Computed values

* NbTa3Li4O12 (No. 146), Sn incorporated on the Ta sublattice: the study of a defect (r²SCAN, against HSE06's band edges, with one trapped carrier's self-interaction removed) ΔE_f of the defect at midgap under optimal growth conditions for its formation 0.46 eV
* β-chromium(III) phosphate (No. 63): r²SCAN+U+rVV10 cell volume per atom 10.2 Å³ per atom; vs experiment: CrPO4 (Imma): volume = 11.74 Å³/atom (diffraction)
* MoAs (P-6m2): r²SCAN+rVV10 crystallographic density D_x 8.86 g/cm³, energy relative to competing phases 28 meV/atom, atomization energy per atom 4.83 eV/atom, density of states at the Fermi level 0.41 per eV per atom
* La2Te4O11 (C2/c): r²SCAN crystallographic density D_x 5.86 g/cm³, energy relative to competing phases -22 meV/atom, atomization energy per atom 4.81 eV/atom
* Ag2CdGeS4 (Pmn21): r²SCAN, quasi-harmonic to first order direction-averaged linear expansion coefficient α_L(300 K) computed with the r2SCAN functional 6.9 ppm/K, r²SCAN mean coefficient of linear thermal expansion (CLTE) between 300 and 1000 K 7.6 ppm/K, average Grüneisen parameter at room temperature (r2SCAN) 0.72, r2SCAN thermal pressure coefficient at room temperature 1.18 MPa/K
* Rb3Br2Cl (I4/mmm): r²SCAN+rVV10 elongation of the Wulff shape 1, equilibrium crystal shape (ECS) flatness 1, area fraction of the dominant facet family in the Wulff shape 67 %, surface energy weighted by Wulff facet area fractions 0.17 J/m², ΔE_f (5 nm particle) -2.014 eV/atom
* AlZr3C (No. 63): GGA-PBEsol magnetization M 0.00 μB/atom
* Ir6Pa2B (No. 225): r²SCAN+rVV10 formation energy from the elements -0.83 eV/atom